CrGa (Pnma, #62) | r²SCAN | largest atomic moment: 3.19 μB | magnetisation: 0.00 T | size of the spin polarisation at Fermi level: 0.00 %
Fe2Al2Si3 (P-1) | r²SCAN (remark: the magnetic order is undecided) | largest atomic moment: 0.82 μB | magnetisation: 0.00 T | size of the spin polarisation at Fermi level: 0.00 % | lead of parallel spins over the best other order: -2 meV per magnetic atom
Ru₃Se₅F₂ (P2₁, #4) | r²SCAN+rVV10 | largest atomic moment: 1.73 μB | magnetisation: 0.00 T | lead of parallel spins over the best other order: -29 meV per magnetic atom
MgMnV(PO₄)₂F₂ (P-1, #2) | r²SCAN+U | largest atomic moment: 4.16 μB | magnetisation: 0.00 T | lead of parallel spins over the best other order: -2 meV per magnetic atom
ScCo2Ge (Fm-3m) | r²SCAN | largest atomic moment: 1.15 μB | magnetisation: 0.00 T | size of the spin polarisation at Fermi level: 0.00 % | lead of parallel spins over the best other order: -31 meV per magnetic atom
Cr₂Zn (P-3m1, #164) | r²SCAN | largest atomic moment: 2.77 μB | magnetisation: 0.00 T | size of the spin polarisation at Fermi level: 0.00 % | lead of parallel spins over the best other order: -268 meV per magnetic atom
Ti₆CuGa (P3m1, #156) | r²SCAN | largest atomic moment: 1.12 μB | magnetisation: 0.00 T | size of the spin polarisation at Fermi level: 0.00 %
AlV2O4 (P4122) | r²SCAN+U | largest atomic moment: 2.11 μB | magnetisation: 0.00 T | lead of parallel spins over the best other order: -65 meV per magnetic atom
Rb6Cu4Pd5S12 (C2/m) | r²SCAN+rVV10 | largest atomic moment: 0.36 μB | magnetisation: 0.00 T | lead of parallel spins over the best other order: -14 meV per magnetic atom
Hf₂TiNbGa₂ (P-3m1, #164) | r²SCAN | largest atomic moment: 0.71 μB | magnetisation: 0.00 T | size of the spin polarisation at Fermi level: 0.00 % | lead of parallel spins over the best other order: -6 meV per magnetic atom
NaCl-type MnN | r²SCAN | largest atomic moment: 3.30 μB | magnetisation: 0.00 T | size of the spin polarisation at Fermi level: 0.00 % | lead of parallel spins over the best other order: -121.2 meV per magnetic atom [measured: MnN (θ, tetragonally distorted rocksalt, I4/mmm): ordered moment 3.3 μB (for Mn, 298 K, neutron powder diffraction)]
NaTiHg (Pbcm, #57) | r²SCAN | largest atomic moment: 0.83 μB | magnetisation: 0.00 T | size of the spin polarisation at Fermi level: 0.00 % | lead of parallel spins over the best other order: -13 meV per magnetic atom
CrVF₇ (P-1, #2) | r²SCAN+U+rVV10 | largest atomic moment: 2.23 μB | magnetisation: 0.00 T | lead of parallel spins over the best other order: -3 meV per magnetic atom
Ce3EuErN5 (P-3m1) | r²SCAN (remark: 4f moments left out; the magnetic order is undecided) | largest atomic moment: 6.56 μB | magnetisation: 0.62 T | size of the spin polarisation at Fermi level: 76 % | lead of parallel spins over the best other order: 0.0 meV per magnetic atom
CoPdZn₂ (Fm-3m, #225) | r²SCAN | largest atomic moment: 1.65 μB | magnetisation: 0.00 T | size of the spin polarisation at Fermi level: 0.00 % | lead of parallel spins over the best other order: -93 meV per magnetic atom
CoGe (Pnma, #62) | r²SCAN | largest atomic moment: 1.02 μB | magnetisation: 0.00 T | lead of parallel spins over the best other order: -54.6 meV per magnetic atom
HoCoFeCl₇ (C2, #5) | r²SCAN+U+rVV10 (remark: 4f moments left out; the magnetic order is undecided) | largest atomic moment: 3.60 μB | magnetisation: 0.00 T | lead of parallel spins over the best other order: 0.0 meV per magnetic atom
Li₃Cu₂Mg₂Cr₃O₁₀ (C2/m, #12) | r²SCAN+U | largest atomic moment: 2.45 μB | magnetisation: 0.00 T | lead of parallel spins over the best other order: -34 meV per magnetic atom
KAgNiF6 (F-43m) | r²SCAN+U | largest atomic moment: 1.46 μB | magnetisation: 0.00 T
ZrCoNi₄ (F-43m, #216) | r²SCAN | largest atomic moment: 1.85 μB | magnetisation: 0.41 T | size of the spin polarisation at Fermi level: 55 % | lead of parallel spins over the best other order: 49 meV per magnetic atom
linnaeite (Co₃S₄) | r²SCAN | largest atomic moment: 2.00 μB | magnetisation: 0.00 T | lead of parallel spins over the best other order: -128 meV per magnetic atom
Y₂TaTe₅ (P-1, #2) | r²SCAN+rVV10 (remark: the magnetic order is undecided) | largest atomic moment: 0.22 μB | magnetisation: 0.01 T | size of the spin polarisation at Fermi level: 8 % | lead of parallel spins over the best other order: 0.0 meV per magnetic atom
Mn₃Cu₃Ge₂ (P-6m2, #187) | r²SCAN | largest atomic moment: 3.46 μB | magnetisation: 0.00 T | size of the spin polarisation at Fermi level: 0.00 % | lead of parallel spins over the best other order: -139 meV per magnetic atom
FeNi₂ (Cmcm, #63) | r²SCAN | largest atomic moment: 3.06 μB | magnetisation: 1.50 T | size of the spin polarisation at Fermi level: 47 % | lead of parallel spins over the best other order: 48 meV per magnetic atom [measured: FeNi2 (alloy, Fm-3m): saturation moment per atom 1.444 μB (2 K, SQUID)]